| formula | symmetry | case | lab value | theory | remark | result |
|---|---|---|---|---|---|---|
| Si6CGe5 | Pm | - | - | DFT (r2SCAN) | - | cell length a 6.559 angstrom; unit cell dimension b 3.791 angstrom; c 9.265 angstrom |
| hexagonal Co$_{3}$Sc$_{2}$Si | P6$_{3}$/mmc | - | a = 4.945, c = 7.91 Å (diffraction) | DFT (r2SCAN) | - | cell length a 4.984 angstrom; c 7.411 angstrom |
| 3R-GaSe | - | indium substituting for selenium (In$_{Se}$) (site 2 of 2), 1 in 14 | - | r2SCAN+D3(BJ) | - | cell length a 3.816 angstrom; c 23.40 angstrom; average distance from the impurity site to the 3 nearest atoms 2.605 angstrom; relative change in volume per atom 0.237 % |
| monoclinic NbLiO$_{3}$ | Pm | - | - | DFT (r2SCAN) | - | cell length a 3.898 angstrom; unit cell dimension b 3.899 angstrom; c 4.119 angstrom |
| monoclinic ZrSe$_{3}$ | P2$_{1}$/m | boron substituting for selenium (B$_{Se}$) (site 3 of 3), 1 in 24 | - | rVV10 | - | cell length a 5.522 angstrom; unit cell dimension b 3.778 angstrom; c 9.432 angstrom; average distance from the impurity site to the 4 nearest atoms 2.293 angstrom; relative change in volume per atom -1.620 % |
| hexagonal Zn$_{3}$Ni$_{2}$Sr | P6/mmm | cobalt substituting for nickel (Co$_{Ni}$), 1 in 12 | - | DFT (r2SCAN) | - | cell length a 5.417 angstrom; c 3.860 angstrom; average distance from the impurity site to the 6 nearest atoms 2.473 angstrom; relative change in volume per atom -0.139 % |
| rhombohedral Al$_{4}$C$_{3}$ | - | bromine substituting for carbon (Br$_{C}$) (5-fold site), 1 in 27 | - | DFT (r2SCAN) | - | cell length a 3.372 angstrom; c 25.09 angstrom; average distance from the impurity site to the 5 nearest atoms 2.518 angstrom; relative change in volume per atom 2.807 % |
| rhombohedral CaI$_{2}$ | R-3m | tellurium substituting for iodine (Te$_{I}$), 1 in 24 | - | r2SCAN+D3(BJ) | - | cell length a 4.500 angstrom; c 20.89 angstrom; average distance from the impurity site to the 3 nearest atoms 3.111 angstrom; relative change in volume per atom -0.024 % |
| monoclinic MnAg$_{2}$F$_{6}$ | C2/m | mercury substituting for silver (Hg$_{Ag}$), 1 in 6 | - | DFT (PBEsol) | - | cell length a 5.542 angstrom; unit cell dimension b 9.256 angstrom; c 4.819 angstrom; average distance from the impurity site to the 6 nearest atoms 2.363 angstrom; relative change in volume per atom 1.639 % |
| trigonal Pt$_{4}$S$_{4}$Se$_{3}$Te | P3m1 | - | - | r2SCAN+rVV10 | - | cell length a 3.674 angstrom; c 20.97 angstrom |
| tetragonal AlGa$_{2}$In$_{2}$Sb$_{5}$ | I-4m2 | - | - | DFT (r2SCAN) | - | cell length a 4.455 angstrom; c 31.64 angstrom |
| monoclinic InSbSTe$_{2}$ | Pm | - | - | HSE06+D3 | - | cell length a 7.064 angstrom; unit cell dimension b 4.116 angstrom; c 10.22 angstrom; volumetric mass density 6.032 g/cm^3; mean nearest-neighbour distance 2.787 angstrom; β angle of the conventional unit cell 104.1 ° |
| triclinic YCs$_{3}$F$_{6}$ | P-1 | - | - | hybrid DFT (HSE06) | - | cell length a 6.881 angstrom; unit cell dimension b 6.926 angstrom; c 7.098 angstrom |
| monoclinic V$_{2}$CaO$_{6}$ | C2/m | iridium substituting for vanadium (Ir$_{V}$), 1 in 6 | - | DFT (r2SCAN) | - | cell length a 10.16 angstrom; unit cell dimension b 3.719 angstrom; c 7.068 angstrom; average distance from the impurity site to the 5 nearest atoms 1.894 angstrom; relative change in volume per atom 1.662 % |
| tetragonal Al$_{7}$GaLa$_{2}$ | P-4m2 | thallium substituting for aluminum (Tl$_{Al}$) (site 3 of 5), 14.3% Tl | - | DFT (PBEsol) | - | cell length a 4.444 angstrom; c 10.94 angstrom; average distance from the impurity site to the 4 nearest atoms 2.720 angstrom; relative change in volume per atom 4.556 % |
| monoclinic Fe$_{2}$Ba$_{2}$LiN$_{3}$ | C2/c | oxygen substituting for nitrogen (O$_{N}$) (6-fold site), 1 in 12 | - | DFT (PBEsol) | - | cell length a 6.730 angstrom; unit cell dimension b 11.59 angstrom; c 6.560 angstrom; average distance from the impurity site to the 2 nearest atoms 1.914 angstrom; relative change in volume per atom -0.746 % |
| tetragonal CoIr$_{8}$ | I4/mmm | - | - | DFT (r2SCAN) | - | cell length a 8.078 angstrom; c 3.809 angstrom |
| cubic Co$_{4}$RuZr | F-43m | - | - | DFT (r2SCAN) | - | cell length a 6.770 angstrom; volumetric mass density 9.164 g/cm^3; mean nearest-neighbour distance 2.525 angstrom; Zr–neighbour distance averaged over the 16 closest atoms 2.837 angstrom |
| orthorhombic Ga$_{7}$AsSb$_{6}$ | Imm2 | - | - | DFT (r2SCAN) | - | cell length a 4.297 angstrom; unit cell dimension b 30.04 angstrom; c 6.054 angstrom |
| Sr2AgGa3Ge4 | C222 | Zn substituting for Ge (site 1 of 3), 1 in 12 | - | DFT (r2SCAN) | doubtful: the k-mesh, or the interpolation on it, may be too coarse | cell length a 6.495 angstrom; unit cell dimension b 6.423 angstrom |
| tetragonal Ni$_{3}$La$_{4}$O$_{8}$ | I4/mmm | sulfur substituting for nickel (S$_{Ni}$) (site 2 of 2), 1 in 6 | - | DFT (PBEsol) | - | cell length a 3.923 angstrom; c 26.02 angstrom; average distance from the impurity site to the 4 nearest atoms 2.003 angstrom; relative change in volume per atom 1.216 % |
| monoclinic Cu$_{2}$SiS$_{3}$ | - | indium substituting for silicon (In$_{Si}$), 1 in 6 | - | DFT (r2SCAN) | - | cell length a 6.382 angstrom; unit cell dimension b 11.15 angstrom; c 6.359 angstrom; average distance from the impurity site to the 4 nearest atoms 2.457 angstrom; relative change in volume per atom 2.438 % |
| ZnPt20Ag15 | Cm | - | - | DFT (r2SCAN) | - | cell length a 9.333 angstrom; unit cell dimension b 8.351 angstrom; c 14.91 angstrom |
| monoclinic BaSiS$_{3}$ | C2/m | - | - | hybrid DFT (HSE06) | - | cell length a 11.10 angstrom; unit cell dimension b 8.971 angstrom; c 5.148 angstrom; volumetric mass density 3.395 g/cm^3; mean nearest-neighbour distance 2.323 angstrom; β angle of the conventional unit cell 93.32 ° |